Benchmark for C4H10N4Na2O7 (P-1)

Volume: expt.: 9.89 Å³/atom (298 K, diffraction) | calculated: r2SCAN+rVV10 9.3 Å³/atom